zinc tin nitride (No. 160)
functional: DFT (PBE)
remark: doubtful: it includes the strain energy of another functional's geometry
ΔE_f: 0.04 eV/atom

L12 trinickel silicide
functional: SevenNet-l3i5 (machine-learned potential)
bulk modulus K: 209 GPa

cubic elpasolite Cs2KYF6
functional: DFT (r2SCAN)
average volume per atom: 20.9 Å^3/atom
measured: volume 21.06 Å³/atom (diffraction)

barium boride (No. 221), -3.6% biaxial strain in (110), no Poisson relaxation
functional: DFT (PBEsol)
theoretical E_g: 0.00 eV

magnesium titanium trioxide (No. 99)
functional: hybrid DFT (HSE06)
theoretical E_g: 4.69 eV
measured: MgTiO3 (geikielite, R-3): band gap 3.7 eV

ordered In0.5AlGa0.5Se3, 2D sheet
functional: optB88-vdW
remark: doubtful
ionisation energy: 5.97 eV

GeTiCSn (No. 156)
functional: PET-OMat-S (machine-learned potential)
remark: without LO-TO splitting
maximum zone-center phonon frequency (no LO-TO splitting): 649 cm^-1

InAuPdSn intermetallic (No. 156)
functional: MACE-MPA-0 (machine-learned potential)
elastic tensor component C44: 31.47 GPa
Poisson's ratio (Voigt–Reuss–Hill average): 0.388
polycrystalline longitudinal elastic wave velocity v_l: 3.190 km s⁻¹
transverse elastic wave velocity in the polycrystal: 1.364 km s⁻¹
Debye temperature derived from elastic moduli: 163.8 K